Computed values

crystal  space group  system  experimental value  functional  remark  result
P (phosphorus)  R3̄m  -  -  rev-vdW-DF2  -  density of states within about 0.2 eV of the Fermi level 0.144 states/eV per atom
Cr₂Te₃ (chromium(III) telluride)  R3̄  -  Cr2Te3 (P-31c): ordered moment 2.1 μB (for Cr, neutron diffraction)  AM05  -  density of states within about 0.2 eV of the Fermi level 0.339 states/eV per atom; spin polarisation near the Fermi level 80.45 %; largest spin moment on one atom 3.302 μB
PuNTe  P4/nmm  -  -  HSE06+D3(BJ)  -  density of states within about 0.2 eV of the Fermi level 0.410 states/eV per atom; spin polarisation near the Fermi level 23.41 %; largest spin moment on one atom 3.786 μB
Al₃Fe₄Mn  P4/mmm  +1% uniaxial strain parallel to [001]  -  HSE  -  density of states within about 0.2 eV of the Fermi level 0.274 states/eV per atom; spin polarisation near the Fermi level -27.41 %; largest spin moment on one atom 4.085 μB; energy relative to the unstrained cell 42.63 meV/atom; uniaxial stress, positive in tension 11.46 GPa
BaAl2NbO6  I-42m  at 4 GPa  -  GGA-PBEsol  -  density of states within about 0.2 eV of the Fermi level 0.570 states/eV per atom
CuMgSTe  P4/mmm  -  -  HSE  -  density of states within about 0.2 eV of the Fermi level 0.285 states/eV per atom
theta-tantalum nitride  P6̄m2  -  -  rev-vdW-DF2  -  density of states within about 0.2 eV of the Fermi level 0.031 states/eV per atom
MoN₂Zn  P6₃mc  -  -  vdW-DF3-opt1  -  density of states within about 0.2 eV of the Fermi level 0.036 states/eV per atom
Au₂GaNiSc₄  R3̄m  -  -  AM05  -  density of states within about 0.2 eV of the Fermi level 0.713 states/eV per atom
Ag3BiSe4  I-42m  +2.4% biaxial strain in the (001) plane, other dimensions held  -  vdW-DF-cx  -  density of states within about 0.2 eV of the Fermi level 0.735 states/eV per atom; energy relative to the unstrained cell 11.25 meV/atom; mean in-plane stress, positive in tension 2.476 GPa
Al₈Ir  I4/mmm  at p = 5 GPa  -  HSE  -  density of states within about 0.2 eV of the Fermi level 0.369 states/eV per atom
MgZn2SeTe2  Immm  -  -  GGA-PBEsol  -  density of states within about 0.2 eV of the Fermi level 0.285 states/eV per atom
Zr₂Si (dizirconium silicide)  I4/mcm  +2.4% uniaxial strain parallel to [110]  -  HSE  -  density of states within about 0.2 eV of the Fermi level 0.260 states/eV per atom
NaCl-type cadmium selenide  -  +0.75% uniaxial strain parallel to [001]  -  GGA-PBEsol  -  density of states within about 0.2 eV of the Fermi level 0.309 states/eV per atom; mean Fermi velocity 4.231 10⁵ m/s; energy relative to the unstrained cell 0.300 meV/atom; uniaxial stress, positive in tension 0.693 GPa
Hf4RuAlC2  P-6m2  -  -  LDA  -  density of states within about 0.2 eV of the Fermi level 0.535 states/eV per atom
CInMoNb  P3̄m1  -  -  HSEsol  -  density of states within about 0.2 eV of the Fermi level 0.402 states/eV per atom
MnSn₂ (manganese distannide)  P4/mmm  -  MnSn2 (tetragonal, I4/mcm): ordered moment 2.33 μB (for Mn, 4.2 K)  PBEsol+SOC  not the ground state  density of states within about 0.2 eV of the Fermi level 0.701 states/eV per atom; largest spin moment on one atom 2.919 μB; largest orbital moment on one atom, in size 0.043 μB
CoNb₄Zr  P4/mmm  -  -  TM  -  density of states within about 0.2 eV of the Fermi level 1.304 states/eV per atom
MgSe₂Sn  P4/mmm  fixed MgPbSe₂ cell  -  LDA (VWN)  -  density of states within about 0.2 eV of the Fermi level 0.091 states/eV per atom
ordered W₀.₅Mo₀.₅  Cmme  -  -  GGA-PBEsol  -  density of states within about 0.2 eV of the Fermi level 0.546 states/eV per atom; mean Fermi velocity 7.132 10⁵ m/s
Rh₇Si  Fm3̄m  -  -  GGA-PBEsol  -  density of states within about 0.2 eV of the Fermi level 0.938 states/eV per atom; shear modulus (Hill average) 153.6 GPa; Young's modulus (Hill average) 391.1 GPa; elastic constant C11 428.8 GPa; elastic constant C12 215.8 GPa; elastic constant C44 196.4 GPa
NbS₂Se₄Sn₂  P3m1  under biaxial strain of +2.4% in the (0001) plane  -  LDA  -  density of states within about 0.2 eV of the Fermi level 0.563 states/eV per atom
Sc4AgNi2Mg  R-3m  -  -  HISS  -  density of states within about 0.2 eV of the Fermi level 0.603 states/eV per atom
Pt₄S  P4̄2₁c  at p = 10 GPa  -  r²SCAN  -  density of states within about 0.2 eV of the Fermi level 0.461 states/eV per atom
Fe₃Ni  Cmmm  -  -  HSE  -  density of states within about 0.2 eV of the Fermi level 0.450 states/eV per atom; spin polarisation near the Fermi level -56.44 %; largest spin moment on one atom 3.009 μB
MnFe5Pt2  Pmmm  -  -  r²SCAN  -  density of states within about 0.2 eV of the Fermi level 0.530 states/eV per atom; spin polarisation near the Fermi level -45.90 %; largest spin moment on one atom 3.837 μB
Fe3Ga  Immm  -  Fe3Ga (Fm-3m): ordered moment 1.7 μB (for Fe)  PBEsol+SOC  -  density of states within about 0.2 eV of the Fermi level 0.759 states/eV per atom; largest spin moment on one atom 2.263 μB; largest orbital moment on one atom, in size 0.061 μB
AlCu₄Li  C2/m  -  -  MVS  -  density of states within about 0.2 eV of the Fermi level 0.280 states/eV per atom
AuCu₅Sn₂  Amm2  under biaxial strain of -2.25% in the (001) plane  -  GGA-PBEsol  -  density of states within about 0.2 eV of the Fermi level 0.253 states/eV per atom; energy relative to the unstrained cell 6.989 meV/atom; mean in-plane stress, positive in tension -3.358 GPa
IrMoO₆Ru  P3m1  -3.6% biaxial strain parallel to (0001), zero out-of-plane strain  -  MS1  -  density of states within about 0.2 eV of the Fermi level 0.338 states/eV per atom; spin polarisation near the Fermi level -15.28 %; largest spin moment on one atom 1.670 μB
Ag₅Cu  Cmmm  under biaxial strain of +3% in the (001) plane  -  MS0  doubtful: the k-mesh, or the interpolation on it, may be too coarse  density of states within about 0.2 eV of the Fermi level 0.264 states/eV per atom
C₄MoZr₃  R3̄m  -  -  GGA-PBEsol  -  density of states within about 0.2 eV of the Fermi level 0.258 states/eV per atom; shear modulus (Hill average) 183.5 GPa; Young's modulus (Hill average) 447.2 GPa; elastic constant C11 496.7 GPa; elastic constant C12 132.6 GPa; elastic constant C13 161.8 GPa